crystal, symmetry, measured, functional, calculated band gap Eg [eV]
Y₂Te₅O₁₃, P1̄, -, r²SCAN, 3.5
wolframite-type ScTaO₄, P2/c, -, HSE06+D3, 5.9
K₂TeS₃, Pnma, -, HSE06, 3.0
CoAl₂F₉, P3̄m1, -, r²SCAN, 1.0
strontianite (SrCO₃), -, -, HSE06, 6.5
AgAl₅S₈, F4̄3m, -, HSE06, 2.4
Li₄Mo₃O₈, C2, -, r2SCAN+U+rVV10, 1.4
TlBO₂, P4₁, -, HSE06, 3.8
cubic CdO₂, Pa3̄, -, HSE06 with spin-orbit coupling, 3.1
Na₂Cd(SO₄)₂, C2/c, -, r2SCAN+rVV10, 4.8
HgCd₂Te₃, Cc, -, HSE06+D3, 1.1
Y3GaO6, Ia-3, "Y3GaO6 (Cmc21): band gap 5.49 eV (powder, UV-visible absorption)", HSE06, 3.5
SrSn2P2, R-3m, -, HSE06, 0.1
Bi₂₃AlGe₂O₄₀, P1, -, r2SCANh, 3.7
ZnIn₁₇Al₁₈P₃₆, Pm, -, r2SCANh, 0.0
Bi2ZrO5, Pnma, -, r2SCANh, 2.5
Ba₈Sr₈HfTi₁₅O₄₈, I4mm, -, r2SCANh, 3.1
Zr₂ON₂, Ibca, -, HSE06, 2.7
olivine-type Mg₂GeSe₄, -, "band gap 2.02 eV (orthorhombic, single crystal)", evGW0, 3.2
CaSc₂O₄, Pnma, -, DD-r2SCANH, 6.2
LaWBO₆, P2₁, -, an optimally tuned hybrid with spin-orbit coupling, 6.2
Al2BiAs, I-42d, -, DD-RSH-CAM with spin-orbit coupling, 1.2
Ti₃MoRh, Cmcm, -, r²SCAN, 0.0
Ca₃Ga₂N₄, C2/c, -, HSE06, 3.2